{"formula": "RbZr2OTeSe", "sg": "P4/mmm", "xc": "r²SCAN+rVV10", "formation energy [eV/atom]": -1.84}
{"formula": "NiRhPb3", "sg": "Pnma", "xc": "PBEsol", "density [g/cm³]": 12.09, "energy above competing phases [meV/atom]": 92, "states at Fermi level [per eV per atom]": 0.47}
{"formula": "Ru10Ir17", "sg": "F-43m", "xc": "PBEsol", "mean surface energy of the equilibrium shape [J/m²]": 2.75, "flatness of the equilibrium shape": 1, "elongation of the equilibrium shape": 1, "formation energy of a 5 nm particle [eV per atom]": 0.302}
{"formula": "BiTcO5", "sg": "P-1", "xc": "rev-vdW-DF2", "formation energy [eV/atom]": -1.45}
{"formula": "ZnBeGeSiN4", "sg": "Pc", "xc": "HSE06", "volume [Å³/atom]": 9.8}
{"formula": "Zn3BeTe4", "sg": "P21/m", "xc": "r²SCAN+rVV10", "volume [Å³/atom]": 27.1}
{"formula": "(11-20) Rh2InBi2 surface", "sg": "P-3m1", "case": "slab: large", "xc": "r2SCAN", "adsorption energy of H by r2SCAN [eV]": -0.28, "adsorption energy of S by r2SCAN [eV]": -0.86, "adsorption energy of H less that of S by r2SCAN [eV]": 0.58}
{"formula": "NaGa2HfSiN5", "sg": "Pm", "xc": "r2SCAN", "density [g/cm³]": 6.28, "energy above competing phases [meV/atom]": 120, "cohesive energy [eV/atom]": 5.18}
{"formula": "Ba4GeO", "sg": "Cmcm", "xc": "r2SCAN", "density [g/cm³]": 4.24, "energy above competing phases [meV/atom]": 89, "cohesive energy [eV/atom]": 3.65, "states at Fermi level [per eV per atom]": 0.42}
{"formula": "SrGeOSe2", "sg": "P212121", "xc": "r²SCAN+rVV10", "density [g/cm³]": 4.38, "energy above competing phases [meV/atom]": 50, "cohesive energy [eV/atom]": 4.46, "lab value": "density = 4.6 g/cm³ (orthorhombic, X-ray diffraction)"}
{"formula": "CaPbS2", "sg": "Fd-3m", "case": "carriers: holes", "xc": "HSE06 with spin-orbit coupling where it matters, averaged at 300 K, over all directions", "mean hole mass in HSE06 [mₑ]": 0.61}
{"formula": "MgBeTe2", "sg": "I-42d", "xc": "r2SCAN", "volume [Å³/atom]": 27.8}
{"formula": "Co2ZrIn", "sg": "Fm-3m", "xc": "r2SCAN", "bulk modulus [GPa]": 136}
{"formula": "Ag2Nb3O7F3", "sg": "P21", "xc": "r2SCAN", "bulk modulus [GPa]": 53}
{"formula": "BaGd4Si3O13", "sg": "P63", "case": "site: Gd2", "xc": "a calculation of Ce³⁺'s light (PBEsol ΔSCF and a learned potential's force constants)", "width of each of Ce³⁺'s two emission bands at 300 K [meV]": 269}
{"formula": "Li2MgNi2", "sg": "R-3m", "xc": "PBEsol", "formation energy [eV/atom]": 0.04}
{"formula": "KNaSr3Ir8Si8", "sg": "I4mm", "xc": "r²SCAN+rVV10", "formation energy [eV/atom]": -0.77}
{"formula": "Chevrel-phase ThMo6S8", "case": "neutral sulfur vacancy, S-rich chemical potentials", "xc": "r²SCAN+rVV10", "formation energy [eV]": 3.74}
{"formula": "Ag2GeF6", "sg": "P321", "xc": "HSE06", "volume [Å³/atom]": 16.0}
{"formula": "YNiB4", "sg": "Pbam", "xc": "r2SCAN", "density [g/cm³]": 5.50, "energy above competing phases [meV/atom]": 63, "cohesive energy [eV/atom]": 6.16, "states at Fermi level [per eV per atom]": 0.29}
{"formula": "NbW2Se2S3Cl", "sg": "Pm", "xc": "r²SCAN+rVV10", "volume [Å³/atom]": 19.4}
{"formula": "(0 1 0) FeAsO4 surface", "sg": "Pnma", "xc": "r²SCAN+U+rVV10", "ionization energy [eV]": 8.30}
{"formula": "Rb2GeCl4", "sg": "P21212", "xc": "r²SCAN+rVV10", "bulk modulus [GPa]": 16}
{"formula": "Ba4Zn4Ge19", "sg": "I-42m", "xc": "r2SCAN", "calculated band gap [eV]": 0.00}